With MACE-MPA-0 (machine-learned potential), we obtain for the W₂Ag(0 1 0) surface (No. 69) (8.9 Å thick) a surface energy of 1.79 J/m².

Calculations on Mg substituting for Al (site 2 of 4) in kyanite (Al2SiO5) (P-1) (1 in 8) with GGA-PBEsol yield a calculated width of the largest electronic gap close to EF of 5.473 eV and a calculated gap between the highest occupied and lowest unoccupied levels of 0.000 eV. Experimentally, undoped Al2SiO5 (kyanite, P-1) has a band gap of 9.4 eV (300 K, normal-incidence specular reflectance).

With r²SCAN+rVV10, we obtain for a nanosheet of rucklidgeite (PbBi₂Te₄) (thickness 1 layer) a calculated direct gap Eg,dir of 1.506 eV.

Calculations on a sheet of Ge2SSe (P21/m) (2 layers) with PBE0@PBE yield an electron affinity (EA) of 3.03 eV.

With DFT-LDA, we obtain for niobium diarsenide (No. 12) a lattice parameter along the a axis of 9.271 Å, a cell length b of 3.341 Å, a c-axis length of 7.715 Å, a density ρ of 7.745 g/cm^3, a mean NN distance of 2.578 Å and a β (conventional cell) of 119.4 degrees. In experiments on it, a = 9.354, b = 3.381, c = 7.799 Å (on the paper's own axes) and the density is 7.41 g/cm³ (monoclinic).

Calculations on the Ag₃Sb(1 0 0) surface (No. 59) (9.8 Å thick) with optB88-vdW yield an E_vac − EF of 4.65 eV.

With GGA-PBEsol, we obtain for a (101) surface slab of Ni₂TlS₂ (roughly 7 Å in thickness, outermost S sites occupied by Se) a density of states within about 0.2 eV of the Fermi energy of 0.978 states/eV per atom.

Calculations on the (100) surface of anatase TiO2 (I41/amd) (3.8 Å film) with GGA-PBEsol (remark: doubtful: it includes the strain energy of another functional's geometry) yield a surface energy of 0.56 J/m². Experimentally, TiO2 (anatase, I41/amd) has a mean surface energy of 0.7 J/m².